Calculations on PtCu5TaTi in Pmm2 (-1.2% isotropic strain within the (001) plane) with HSE yield a theoretical electronic band gap of 0.00 eV.
Calculations on MnCo2Se4 in C2/m with optB88-vdW yield a density of states within about 0.2 eV of the Fermi energy of 0.559 states/eV per atom, an electron spin polarization in an energy window around EF of -21.94 % and a maximum local spin moment of 3.798 Bohr magnetons.
With WC, we obtain for Hg2Mn2MgTe5 in Cm (remark: doubtful: it includes the strain energy of another functional's geometry) an E_form of -0.18 eV per atom.
Calculations on Mg4ZnSe5 in R3m with GGA-PBEsol yield a static εr of 7.9.
Calculations on Al4Cu2MoNb in P-4m2 with r²SCAN yield a unit-cell parameter a of 3.671 Å, a c-axis length of 8.658 Å, a volumetric mass density of 6.032 g/cm³ and a mean NN distance of 2.596 Å.
With GGA-PBEsol, we obtain for Au4HfSc in C2/m (applied [001]–[010] shear of +4.5%) a density of states within about 0.2 eV of the Fermi energy of 0.221 states/eV per atom, a ΔE vs. the undeformed cell of 13.06 meV per atom and a shear stress component of 5.150 GPa.
With SevenNet-0 (machine-learned potential), we obtain for Zr6C2N in P-31m (remark: without LO-TO splitting) a top zone-centre optical mode of 576 cm⁻¹.
Calculations on Pt2TaS3Se3 in Cm (+3.6% isotropic strain within the (100) plane) with SG4 yield a theoretical electronic band gap of 0.00 eV.
With vdW-DF-C09, we obtain for SnAu4GeSb2 in Imma (Imma ordering, 62% unlike pairs) a density of states within about 0.4 eV of the Fermi energy of 0.429 states/eV per atom.
With r2SCAN+D3(BJ), we obtain for NbZrHf2S8 in P3m1 (uniaxially strained by -0.8% along [1-100]) a V/N of 21.5 A^3/atom.
Calculations on Zn2SbTi3O8 in R-3m (-1% isotropic strain within the (10-10) plane) with GGA-PBEsol yield a density of states within about 0.4 eV of the Fermi energy of 0.350 states/eV per atom, a ΔE vs. the undeformed cell of 1.899 meV per atom and a mean biaxial stress (tension positive) of -2.733 GPa.
Calculations on Zn2CaCs2S4 in C2/m (uniaxially strained by +1% along [010]) with r²SCAN yield a ΔE vs. the undeformed cell of 0.493 meV per atom and an axial stress under uniaxial loading (tensile positive) of 0.588 GPa.
When CdO (Fm-3m) is measured, the bulk modulus is 150 GPa (powder, high-pressure X-ray diffraction). Calculations on CdO in P3221 (on the lattice of HgO) with rev-vdW-DF2 (remark: doubtful: a control may not isolate what it is meant to, or may not be quite as described) yield a bulk elastic modulus of 57 GPa.
With GGA-PBEsol, we obtain for PtPd4Te in C2/m an E_form of -0.17 eV per atom.
With GGA-PBEsol, we obtain for CoAg2Cu3 in P3m1 an E_form of 0.21 eV per atom.
With GGA-PBEsol, we obtain for TlAu in Pnma a V/N of 22.9 A^3/atom.